Q: What does rSCAN give for a sheet of 3R-MoS2 (R3m) (2 layers)?
A: The electron effective mass is 0.45 m0.

Q: What does r²SCAN give for W (Im-3m)?
A: The electronic density of states near the Fermi level (within about 0.4 eV) is 0.418 states/eV per atom.

Q: What does GGA-PBEsol give for a neutral silicon-site vacancy (VSi) (next to 1 Co and 3 Ni) in CoNi2Si6 (P-3m1) (36-atom cell)?
A: The electronic density of states near the Fermi level (within about 0.4 eV) is 0.252 states/eV per atom.

Experimentally, MoSSe (Janus 1H monolayer, P3m1) has an optical gap of 1.75 eV (monolayer, 77 K, photoluminescence).
Q: What does PBE+D3(BJ) give for a 2D sheet of 3R-MoSSe (1 layer)?
A: The calculated band gap is 1.66 eV.

Q: What does GGA-PBE give for a (001) film of NiSi (about 11 Å thick, with Pd for the outermost Ni)?
A: The electronic density of states near the Fermi level (within about 0.2 eV) is 0.373 states/eV per atom.

Q: What does AM05 give for ordered Si0.5Ge2.5N4 (R-3m)?
A: The calculated largest eigenvalue gap in the neighborhood of the Fermi level is 2.175 eV and the calculated electronic gap between occupied and empty levels is 2.175 eV.

Task: estimate the GGA-PBE result for neutral antisite zirconium on the cobalt sublattice (ZrCo) in Zr4Co4BiSb3 (P-43m) (24-atom cell) (remark: doubtful).
Answer: total magnetization of the cell 5.003 Bohr magnetons

Q: What does GGA-PBEsol give for the (11-20) surface of HgZnSSe (R3m) (8.1 Å film)?
A: The E_surf is 0.30 J/m2.